1. Na6UMo4O18 (P-1), (010) surface: r2SCAN meta-GGA surface energy γ 0.4 J m⁻²
2. Ag2MgSiS4 (Pc): r2SCAN meta-GGA shear modulus G 17 GPa, elastic modulus 47 GPa
3. Tb16WP15 (Im-3m): r2SCAN meta-GGA volume per atom 23 Å3/atom
4. YFeSi (P4/nmm): r²SCAN+rVV10 formation enthalpy -0.6 eV atom⁻¹
5. strontium orthoborate (R-3c): an optimally tuned hybrid with spin-orbit coupling calculated Eg 7.8 eV
6. ZrVC2 (R-3m), (10-14) face: r2SCAN meta-GGA electron work function 3.8 eV
7. Ag2CdSnTe3Se (Cm), (010) face: RPBE (remark: relaxed again to a volume 10% larger than its try's) Ead of C using RPBE 4.68 eV
8. Ba8HgNi7F32 (P1): r²SCAN+U (remark: the magnetic order is undecided) maximum magnetic moment on an individual atom 1.73 μB, Js 0.03 T, energy by which FM order is favored over the best competing order -24 meV per magnetic atom
9. Lu2MgS4 (Fd-3m): r²SCAN+rVV10 bulk modulus K 73 GPa
10. Mn2Co (I4/mmm): r2SCAN meta-GGA formation enthalpy -0.2 eV atom⁻¹
11. Zr2TiC2 (C2/m): r2SCAN meta-GGA total magnetic moment per atom 0.0 μB/atom
12. MgCr2O4 (Fd-3m), (100) surface: r²SCAN+U (remark: may be polar) surface energy γ 2.0 J m⁻²
13. Bi7Cu16SeO32 (C2): r²SCAN+U volume per atom 12 Å3/atom
14. C12N2F10 (C2/c), (11-1) face: r²SCAN+rVV10 surface energy γ 0.2 J m⁻²
15. tricalcium tungstate (P21/c): HSE06 hybrid DFT calculated smallest valence-to-conduction band separation at the same k-point 4.90 eV, bandgap calculated with spin–orbit coupling (SOC) 4.64 eV; vs experimental value: band gap 3.6 eV (powder, diffuse reflectance)
16. AgPtO2 (P2/m), (10-2) surface: r2SCAN meta-GGA (remark: may be polar) surface energy γ 1.0 J m⁻²
17. L12 lanthanum tristannide (Pm-3m): r2SCAN meta-GGA bulk modulus K 59 GPa; vs experimental value: bulk modulus 51.5 GPa (295 K, from elastic constants of the neutron phonon dispersion)
18. Lu7Ru2S2 (Imm2): r2SCAN meta-GGA calculated Eg 0.0 eV
19. In2Ir2O7 (Fd-3m): r²SCAN+rVV10 shear modulus G 89 GPa, elastic modulus 236 GPa
20. LiZr16As15 (Im-3m): r2SCAN meta-GGA volume per atom 20 Å3/atom
21. Mo2(PO4)(P2O7) (C2): r²SCAN+U calculated smallest valence-to-conduction band separation at the same k-point 1.16 eV, bandgap calculated with spin–orbit coupling (SOC) 1.13 eV
22. Sr2ZrO4 (Pbam), atoms: as cut: G₀W₀@r²SCAN calculated G₀W₀ gap 5.74 eV
23. La7Ag8ScO16 (P-1), (-211) surface: r2SCAN meta-GGA VBM depth below vacuum 4.9 eV
24. La2Rh2In (P4/mbm): r²SCAN+rVV10 bulk modulus K 89 GPa